- D019 MoIr3: r²SCAN+rVV10 theoretical band gap 0.00 eV
- TaIrAl [P-62m]: LDA average DOS within approximately ±0.2 eV of the Fermi level 0.397 states/eV per atom
- cubic Hf3N4 [I-43d], uniaxial strain ε = -3% along [110]: HSE06 theoretical Eg^dir 1.879 eV, strain energy 11.46 meV per atom, uniaxial stress (tension positive) -12.00 GPa [measured: unstrained Hf3N4 (I-43d): band gap = 1.8 eV (at an unstated temperature, by x-ray absorption and emission)]
- NbRu2Cu [Fm-3m]: HSE06 B0 241 GPa